Simulation summary

Calculations on GaIn2Sb3 in Imm2 with r2SCAN yield a volume per atom of 33.0 A^3/atom.
With PBE, we obtain for Au2PbSnO4 in P-3m1 (at 2.5 GPa) a cell parameter a of 3.550 Å, a lattice constant c of 12.55 Å, a crystal density of 9.507 g/cm3, a mean nearest-neighbour distance of 2.094 Å, a min. Au–1NN distance of 1.992 Å and a distance from Au to its farthest first-shell neighbor of 2.060 Å.
Calculations on ZrTi3O8 in C222 (-1.5% uniaxial strain along [001]) with PBEsol yield an E_strained − E_unstrained of 1.297 meV atom⁻¹ and a σ_uniaxial (tensile > 0) of -2.200 GPa.
Calculations on CsO3Cl in Pnma ((001) biaxial strain, ε = +3.6%) with LDA yield a computed VBM–CBM gap of 5.54 eV.
Calculations on Sn2VSe6 in P-3m1 with rev-vdW-DF2 yield an electronic density of states near the Fermi level (within about 0.2 eV) of 0.373 states/eV per atom, a spin polarisation of the electronic states near the Fermi level of 68.16 % and a highest spin moment of any atom of 1.406 μB.
With mBJ, we obtain for GaInCu2Te4 in I-4 (uniaxial [001] strain of +1.5%) a computed VBM–CBM gap of 0.92 eV. Experiment gives GaInCu2Te4 (alloy, I-42d) a band gap of 1.27 eV (film, optical absorption).
With PBE, we obtain for a sheet of GeSe (remark: without LO-TO splitting) a maximum zone-center phonon frequency (no LO-TO splitting) of 231 1/cm.
With LDA, we obtain for tin monocarbide (SnC) in P-6m2 a computed minimum vertical band gap of 1.241 eV.